Calculated properties

rock-salt vanadium(IV) carbide (Fm-3m, cubic), S substitutional on C (S_{C}), 1 out of 16; r2SCAN; density of states within about 0.4 eV of the Fermi level 0.479 states/eV per atom
AsNi2P (C2/m, monoclinic), (010) face, 8.7 Å thick film; PBEsol; work function 4.9 eV
TaWMo5P7 (P3m1), neutral Mo vacancy (site 3 of 5), 42-atom cell, from the pure elements; r2SCAN (remark: doubtful: it includes the strain energy of another functional's geometry); formation energy 2.5 eV
zirconium oxide sulfide (ZrOS) (P3m1, trigonal); rev-vdW-DF2; volume 17 Å³ per atom; vs lab value: ZrOS (P213): volume 15.40 Å³/atom (diffraction)
gallium mononitride (GaN), neutral N self-interstitial (N_{i}), gallium-rich, 36 atoms/cell; WC (remark: doubtful: it includes the strain energy of another functional's geometry); formation energy 6.0 eV
As3BGaIn (P3m1, trigonal), (11-20) face, 7.8 Å thick film; PBEsol; mean distance to the nearest neighbour 2.284 Å; distance between the film's outermost nuclei 7.111 Å; shortest distance between two atoms 2.033 Å
As4Sc3Th (Pm-3m, cubic), La substitutional on Th (La_{Th}), 1 out of 4; r2SCAN (remark: doubtful); substitution energy -0.1 eV
Al4BiNi8Sb3 (Cm, monoclinic); LDA; density of states within about 0.4 eV of the Fermi level 0.389 states/eV per atom; energy of mixing from Ni2AlBi and Ni2AlSb in the Pmn21 structure 7.950 meV/atom
NaBaSrO6Cl (F-43m); MACE-MPA-0 (machine-learned potential); formation energy -1.2 eV per atom
rock-salt caesium chloride, S substitutional on Cl (S_{Cl}), 1 out of 16; PBEsol; substitution energy 3.5 eV
MgCdZn2S4 (P3m1), neutral Zn-on-Cd antisite, 32-atom cell; GLLB-SC; calculated widest gap near the Fermi level 3.377 eV; calculated gap between filled and empty levels 3.377 eV
CoNi2Si6 (P-3m1, trigonal), Au substitutional on Co (Au_{Co}), 1 out of 4; LDA (remark: doubtful: it includes the strain energy of another functional's geometry); substitution energy 3.3 eV
MgTe3Zn2 (Imm2, orthorhombic), Bi substitutional on Zn (Bi_{Zn}), 1 out of 10; r2SCAN; net spin moment of the cell 1 μB; largest spin moment on one atom 0.314 μB
Si2CGe (P3m1); revTPSS; density of states within about 0.4 eV of the Fermi level 0.216 states/eV per atom
monoclinic cobalt diantimonide, (001) face, 5.8 Å thick film; MACE-MPA-0 (machine-learned potential); surface energy 0.8 J/m²
GaTe, neutral Ga-on-Te antisite in a sheet, 36-atom cell; HSE06 (remark: doubtful); electron affinity 4.7 eV